Calculated properties

SevenNet-0+D3(BJ) (machine-learned potential) run on ordered W₀.₅Mo₀.₅SeTe (P6̄m2) finished: elastic constant C44 = 9.47 GPa
DFT (LDA) run on InSb (P4/mmm) (remark: doubtful: it includes the strain energy of another functional's geometry) finished: formation energy = 0.10 eV/atom [measured: InSb (F-43m): formation enthalpy -7.44 kcal/mol, or -0.161 eV/atom (298 K)]
DFT-PBE run on α-PbO (remark: doubtful: it includes the strain energy of another functional's geometry) finished: formation energy = -1.07 eV/atom [measured: formation enthalpy -217.3 kJ/mol (litharge, 298 K)]
DFT-PBEsol run on brannerite-type ZnV2O6 (C2/m), at 8 GPa finished: volume = 10.2 Å³/atom [measured: ZnV2O6 (C2) at ambient pressure: volume 11.07 Å³/atom (diffraction)]
WC run on Li4NiHg2Sn (R3m), +0.8% uniaxial strain along [0001] finished: density of states within about 0.2 eV of the Fermi level = 0.341 states/eV per atom
r2SCAN+D3(BJ) run on NbMoO4 (Cmmm) finished: density of states within about 0.2 eV of the Fermi level = 0.566 states/eV per atom
DFT-PBEsol run on SiO₂ (Cc), at 6 GPa finished: electron effective mass = 0.50 m_e [measured: SiO2 (amorphous): electron mass 0.5 m_e (film, tunnelling effective mass, thermally grown thin oxide, Fowler-Nordheim tunnelling)]
DFT-PBE run on RuGe (Pm3̄m) finished: shear modulus (Hill average) = 71.83 GPa, Young's modulus (Hill average) = 193.6 GPa, elastic constant C11 = 394.0 GPa, elastic constant C12 = 121.2 GPa, elastic constant C44 = 45.36 GPa, Poisson's ratio (Hill average) = 0.348
DFT-PBE run on TeMoO6 (P4/mmm) finished: density = 4.748 g/cm³, mean distance to the nearest neighbour = 1.902 Å, lattice constant a = 5.406 Å, lattice constant c = 3.824 Å, mean distance from the Te site to its 6 nearest neighbours = 1.921 Å
DFT-PBEsol run on AsO₂ (P4₂/mnm) finished: density of states within about 0.2 eV of the Fermi level = 0.323 states/eV per atom
GW (G0W0 from PBE) run on ordered Al₀.₅In₀.₅N (P3m1) finished: theoretical band gap = 1.63 eV [measured: Al0.5In0.5N (alloy, wurtzite, P63mc): optical gap 2.56 eV (film, sputtered on sapphire, degenerate n-type 10^20-10^21 cm-3, Burstein-Moss shifted)]
DFT-PBEsol run on Ge₂Sb₂Te₅ (Cm) finished: volume = 29.8 Å³/atom